{"compound": "YIn2", "space_group": "P6/mmm, No. 191", "method": "DFT-r2SCAN", "In–In nearest-neighbor distance [Å]": 2.85, "NN Y–In separation [Å]": 3.36}
{"compound": "CaCoRuO6", "space_group": "P312, No. 149", "method": "r2SCAN+U", "conduction-band effective mass parallel to the ab plane [m₀]": 3.1, "effective electron mass in the c direction [m₀]": 12}
{"compound": "Li4ScUO6", "space_group": "C2, No. 5", "method": "DFT-HSE06", "calculated band gap E_g [eV]": 3.88}
{"compound": "Y7Ir2Bi2", "space_group": "Imm2, No. 44", "method": "DFT-r2SCAN", "average Bader volume per Y atom [Å3]": 19.1, "average Bader volume per Ir atom [Å3]": 41.8, "average Bader volume per Bi atom [Å3]": 43.6}
{"compound": "EuY2Cu2Al7", "space_group": "R-3m", "method": "DFT-r2SCAN", "V_zz at the Cu nucleus [×10²¹ V/m²]": -0.58, "η_Q(Cu)": 0.04, "unsigned quadrupole coupling constant (QCC) of Cu [MHz]": 3.06, "highest-frequency Cu NQR line [MHz]": 1.53}
{"compound": "FePdPt", "space_group": "C2/c, No. 15", "method": "DFT-r2SCAN", "magnetic moment per atom [Bohr magnetons per atom]": 1.29}
{"compound": "Co2B2O5", "space_group": "P-1, No. 2", "method": "r2SCAN+U", "antiferromagnetic transition temperature [K]": 28, "MFA critical temperature T_c [K]": 45, "paramagnetic Curie–Weiss temperature [K]": 16, "magnon bandwidth W [meV]": 12, "fastest spin-wave speed [km s⁻¹]": 1.5, "smallest spin wave velocity [km s⁻¹]": 0.70, "experiment": "Néel temperature = 45 K (by magnetisation and heat capacity, on a single crystal)"}
{"compound": "Ta3NbAu", "space_group": "P-1", "method": "DFT-r2SCAN", "Ta 5d partial density of states at the Fermi level per eV per Ta atom": 0.90, "Nb 4d partial density of states at the Fermi level per eV per Nb atom": 0.92, "Au 5d partial density of states at the Fermi level per eV per Au atom": 0.21}
{"compound": "Zr4AgZn", "space_group": "P4/mmm, No. 123", "method": "DFT-r2SCAN", "reflectivity at 450 nm [%]": 60, "reflectivity at 550 nm [%]": 55, "reflectivity at 633 nm [%]": 57, "reflectivity at 650 nm [%]": 58}
{"compound": "TiPd2Au", "space_group": "Pmmn, No. 59", "method": "DFT-r2SCAN", "plasma frequency ω_p [eV]": 4.05, "Fermi-surface rms average of v_F [×10⁵ m/s]": 4.42, "resistivity–mean free path product (ρλ) [×10⁻¹⁶ Ω m²]": 14.1, "minimum unscreened plasma frequency [eV]": 3.12, "largest intraband plasma frequency [eV]": 4.45, "best-axis ρλ [×10⁻¹⁶ Ω m²]": 11.4}
{"compound": "K8Au6O", "space_group": "R-3, No. 148", "method": "DFT-r2SCAN", "calculated band gap E_g [eV]": 1.02}
{"compound": "MgIr", "space_group": "Cmmm, No. 65", "method": "DFT-r2SCAN", "formation energy [eV per atom]": -0.31}
{"compound": "Y6MgZn", "space_group": "I4/mmm", "method": "DFT-r2SCAN", "product of resistivity and electron mean free path along the least favourable axis [×10⁻¹⁶ Ω m²]": 145}
{"compound": "V3W2O12", "space_group": "Pbcn, No. 60", "method": "r2SCAN+U", "NN V–O separation [Å]": 1.72, "NN W–O separation [Å]": 1.89}
{"compound": "C10H9BrN4S", "space_group": "P-1, No. 2", "method": "r2SCAN+rVV10", "m*_DOS (electrons) [m₀]": 5.7, "effective conduction band density of states (300 K) [cm^-3]": 3.4e+20, "gap to the next-higher conduction band [eV]": 0.00, "hole effective mass [m₀]": 8.0, "valence-band density-of-states effective mass [m₀]": 9.2, "valence-band effective DOS at 300 K [cm^-3]": 7e+20}
{"compound": "LaTaB4", "space_group": "P6/mmm, No. 191", "method": "DFT-r2SCAN", "remark": "metallic, and in good metals electrons carry most of the heat", "B/G": 1.00, "longitudinal acoustic velocity [km s⁻¹]": 7.27, "transverse speed of sound [km s⁻¹]": 4.75, "Debye velocity [km s⁻¹]": 5.21, "θ_D [K]": 694, "κ_min [W/(m K)]": 1.9}